compound & symmetry & case & functional & remark & result & experiment \\
\hline
intermetallic Nb$_{4}$Au & Fmmm & - & HSE06 & - & cell volume per atom 17.6 Å³/atom & - \\
Zn$_{7}$BeS$_{5}$Se$_{3}$ & P3m1 & - & PBEsol & - & K$_{0}$ 75 GPa & - \\
Sr$_{4}$PBiO & I4mm & - & LDA & doubtful: it includes the strain energy of another functional's geometry & ΔH$_{f}$ -1.65 eV atom⁻¹ & - \\
lanthanum fluoride selenide & P$\bar{6}$m2 & - & r²SCAN & - & average ε$_{∞}$ 5.805; direction-averaged n(0) 2.409 & - \\
YCs2BiSeS3 & Pm & - & HLE17 & - & calculated min. direct gap 2.724 eV & - \\
L12 trinickel aluminide & - & -0.8% biaxial strain in the (001) plane & PBEsol & without LO-TO splitting & highest-frequency Γ mode without LO–TO splitting 349 cm^-1 & - \\
CN & Pnnm & -1.5% biaxial strain in the (010) plane & HISS & - & calculated energy gap 6.50 eV & - \\
strontium manganese chloride (SrMn$_{2}$Cl$_{6}$) & P$\bar{3}$1m & - & BEEF-vdW & - & hole eff. mass (directional harmonic avg.) 2.336 m₀; largest on-site spin moment 4.508 Bohr magnetons & - \\
ZnHg$_{4}$S$_{2}$Se$_{3}$ & Imm2 & - & PET-OMat-S (machine-learned potential) & - & cell volume per atom 27.6 Å³/atom & - \\
Mn7Pd & Im-3m & - & HSE06 & - & cell volume per atom 17.0 Å³/atom & - \\
Ti3S4Se2 & Cm & - & rVV10 & - & K$_{0}$ 40 GPa & - \\
Ni2GeO4 & Fd-3m & +2% biaxial strain in the (001) plane, other dimensions held & r²SCAN & - & magnetic moment per atom 0.57 μB/atom & - \\
V2AsC & P63/mmc & - & PBEsol & - & cell volume per atom 11.5 Å³/atom & - \\
lead diselenide & I4/mcm & +1.5% uniaxial strain along [100], other dimensions held & optB88-vdW & without LO-TO splitting & highest-frequency Γ mode without LO–TO splitting 244 cm^-1 & - \\
CdCu$_{2}$SiSSe$_{3}$ & Cm & +0.8% uniaxial strain along [100] & PET-MAD-S 1.6+D3(BJ) (machine-learned potential) & without LO-TO splitting & highest-frequency Γ mode without LO–TO splitting 451 cm^-1 & - \\
AlGa$_{4}$PAs$_{4}$ & R3m & - & r²SCAN & - & lowest Γ-point phonon frequency excluding acoustic modes (imaginary reported as negative) 48.52 cm^-1 & - \\
Ba2LaSbO6 & C2/m & - & PBEsol & - & cell volume per atom 15.9 Å³/atom & - \\
Ga$_{4}$InP$_{2}$As$_{3}$ & R3m & - & DD-r²SCANH & - & calculated energy gap 1.46 eV & - \\
lanthanum iridium germanide (LaIrGe) & P6$_{3}$/mmc & - & HSE03+SOC & - & calculated energy gap 0.00 eV & LaIrGe (tI12 (LaPtSi), I41md): band gap 0 eV (a metal, no gap) \\
strontium aluminate & Pnma & - & r²SCAN+D3(BJ)-ATM & - & calculated energy gap 5.19 eV & SrAl2O4 (P21): band gap 6.5 eV \\
BaIn2Ga2 & I4/mmm & - & MS1 & - & D(E) averaged from about 0.2 eV below to about 0.2 eV above E$_{F}$ 0.248 states/eV per atom & - \\
Zn$_{3}$S$_{2}$Se & I$\bar{4}$m2 & - & r²SCAN & - & lattice parameter a 3.874 angstrom; cell parameter along the c axis 16.45 angstrom; mass density 4.564 g/cm^3; avg. NN distance r$_{NN}$ 2.359 angstrom; shortest bond length from Se to its first coordination sphere 2.430 angstrom; maximum first-shell Se–neighbour separation r$_{max}$ 2.430 angstrom & - \\
intermetallic CaLaRhCo & Amm2 & - & WC & - & magnetic moment per atom 0.17 μB/atom & - \\
titanium niobium molybdenum silicide (TiNbMoSi) & P4mm & - & PET-OMat-S (machine-learned potential) & - & K$_{0}$ 171 GPa & - \\